Computed values

HfCl (R-3m, #166) by PBE+D3(BJ) → volume 21.4 Å³/atom
alpha-NaS, -1% uniaxial strain parallel to [1-100] by PBE → volume 22.7 Å³/atom [experimental value: unstrained NaS (R-3m): volume = 26.23 Å³/atom (diffraction)]